LDA predicts that 2H delafossite CuAlO2 (-3% uniaxial strain parallel to [1-100]) has a volume per atom of 9 Å³/atom. When unstrained CuAlO2 (P63/mmc) is measured, the volume is 9.99 Å³/atom (diffraction).
PBEsol predicts that SnS2 (space group Fd-3m) (-2.4% uniaxial strain parallel to [001]) has a volume per atom of 23 Å³/atom.
PBE0 predicts that BaMg2H6 (space group P4/mmm) has a volume per atom of 14 Å³/atom.
SCAN+rVV10 predicts that ZrSe3 (space group P2_1/m) ((001) plane strained biaxially by -3%) has a volume per atom of 23 Å³/atom. In the lab, unstrained ZrSe3 (P21/m) shows a volume of 23.74 Å³/atom (diffraction).
PBEsol gives cubic Rb2SiF6 (space group Fm-3m) a volume per atom of 16 Å³/atom.
HSE06 gives Cd2Zn2SSe3 (space group Amm2) a volume per atom of 25 Å³/atom.
GFN1-xTB (tight binding) predicts that Ge5Si7 (space group P3m1) has a volume per atom of 23 Å³/atom.
r2SCAN gives chalcopyrite CuBS2 a volume per atom of 14 Å³/atom.
LDA predicts that ZnIn2TiO6 (space group R3) has a volume per atom of 11 Å³/atom.
HSE06 gives BaZn2AlSn (space group Fmm2) a volume per atom of 24 Å³/atom.
HSE06+D3 predicts that CH4 (space group I-43m) (at 0.5 GPa) (remark: doubtful: two programs disagree under rVV10) has a volume per atom of 9 Å³/atom.
r2SCAN+D3(BJ)-ATM+SOC gives AgAuBr2Cl2 (space group P-1) a volume per atom of 26 Å³/atom.
MACE-MPA-0 (machine-learned potential) gives brownmillerite Sr2In2O5 ((100) plane strained biaxially by +2.4%) a volume per atom of 17 Å³/atom. Experimentally, unstrained Sr2In2O5 (Ima2) has a volume of 15.46 Å³/atom (diffraction).
r2SCAN predicts that Yb2O2Se (space group P-3m1) has a volume per atom of 17 Å³/atom. When Yb2O2Se (P-3m1) is measured, the volume is 16.41 Å³/atom (diffraction).
rigid-ion Morse (force field) gives NiO (space group P3m1) a volume per atom of 12 Å³/atom. Experimentally, NiO (Fm-3m) has a volume of 9.12 Å³/atom (diffraction).
HISS predicts that W3B2 (space group P4/mbm) has a volume per atom of 11 Å³/atom.
HSE06 predicts that CsKS (space group F-43m) has a volume per atom of 40 Å³/atom.
LDA gives ZrAs (space group R3m) a volume per atom of 19 Å³/atom. Experiment gives ZrAs (P63/mmc) a volume of 20.16 Å³/atom (diffraction).
r2SCAN predicts that LiAg2In3O6 (space group C2/m) has a volume per atom of 14 Å³/atom.
HSE06+D3 predicts that ZrSe2 (space group R-3m) ((0001) plane strained biaxially by -0.75%) has a volume per atom of 26 Å³/atom.
HSE12s gives V2Zn5Fe (space group C222) (remark: doubtful: the cell isn't fully relaxed) a volume per atom of 16 Å³/atom.
MS1 gives ReO3 (space group P4/mmm) a volume per atom of 13 Å³/atom. When ReO3 (Pm-3m) is measured, the volume is 13.02 Å³/atom (diffraction).
r2SCAN predicts that K2Ba2AsP (space group P-4m2) has a volume per atom of 38 Å³/atom.
HSE06 gives TiWGe (space group P4/nmm) a volume per atom of 15 Å³/atom.